tetragonal Ga5NiTaTi (space group P4/mmm) by GGA-PBEsol -> formation energy per atom -0.22 eV per atom
PdO2F5 (space group P1), at 0.5 GPa by rev-vdW-DF2 -> calculated band gap 0.00 eV
triclinic GaNb2O8Sc (space group P-1), under biaxial strain of +4.5% in the (010) plane by GGA-PBEsol -> volume per atom 11.6 Å³ per atom
tetragonal Si2V (space group I4/mmm) by r2SCAN meta-GGA -> C13 92.31 GPa, C33 441.6 GPa, C44 218.1 GPa, VRH Poisson's ratio 0.201; vs lab value: Si2V (P6222): Poisson's ratio = 0.158 (single crystal, Hill average of measured single-crystal elastic constants)
tetragonal Pt7Ti (space group I4/mmm), under biaxial strain of +1% in the (001) plane by r2SCAN meta-GGA -> DOS near E_F (about ±0.2 eV) 0.875 states/eV per atom, strain energy per atom 2.713 meV per atom, direction-averaged in-plane stress σ_ip (positive for tension) 2.951 GPa
hexagonal CHBr3 (space group P63), under 8 GPa pressure by HSE06+D3 -> average electron effective mass 0.68 m_e
ZrS2 (space group Fd-3m) by GW (G0W0 from HSE06) -> calculated minimum direct band gap 1.668 eV
tetragonal BaO6SrTi2 (space group P4/mmm), with the lattice vectors of BaSrZr2O6 by r2SCAN meta-GGA (remark: doubtful) -> average electron effective mass 0.73 m_e